Computed values

We ran PBE+D3(BJ) on ordered WSe₀.₅Te₁.₅ [No. 164] and found that its formation energy is -0.17 eV per atom. When ordered PtGe₀.₁₂₅Si₀.₈₇₅ [No. 8] (+1% biaxial strain in the (010) plane, other dimensions held) is calculated with PBEsol, the density of states within about 0.4 eV of the Fermi level is 0.258 states/eV per atom, the energy relative to the unstrained cell is 4.002 meV/atom and the mean in-plane stress, positive in tension is 4.035 GPa. We ran r2SCAN on RuPtCu₂Al₈ [No. 5] and found that its density of states within about 0.4 eV of the Fermi level is 0.418 states/eV per atom. We ran PBEsol on Zr2SiC3 [Cm] and found that its mean distance from the Zr site to its first shell of neighbours is 2.307 Å. When ordered SrTi₀.₅Hf₀.₅O₃ [No. 38] (+2% biaxial strain in the (001) plane, other dimensions held) is calculated with PBE, the energy relative to the unstrained cell is 10.85 meV/atom and the mean in-plane stress, positive in tension is 6.493 GPa. Experiment gives Si (Fd-3m) a volume of 20.02 Å³/atom (298 K, diffraction). When 2H-Si is calculated with CHGNet 0.3.0 (machine-learned potential), the volume is 20.3 Å³ per atom. When 1T-PtSe2 [P-3m1] (+2.4% uniaxial strain along [1-100], other dimensions held) is calculated with vdW-DF-cx, the density of states within about 0.2 eV of the Fermi level is 0.249 states/eV per atom. We ran PET-MAD-S 1.6 (machine-learned potential) on a sheet of SnBiSbS4 and found that its formation energy is -0.35 eV per atom. When WFe [No. 65] is calculated with r2SCAN, the net magnetic moment is 0.00 μB per atom. Experiment gives Ga0.75Al0.25As (alloy, F-43m) a band gap of 1.81 eV (film, 300 K, direct, reflectivity). When famatinite-type Ga₀.₇₅Al₀.₂₅As is calculated with HSE06@PBE, the computed band gap is 1.59 eV. In the lab, CaZn2N2 (P-3m1) shows a band gap of 1.9 eV (crystalline CaZn2N2, powder, 300 K, optical absorption). When CaZn₂N₂ [No. 164] is calculated with HSE06+D3(BJ), the computed smallest direct gap is 1.738 eV. We ran PBEsol on hcp Ag [No. 194] and found that its lowest optical phonon at the zone centre (negative if imaginary) is 69.12 cm⁻¹.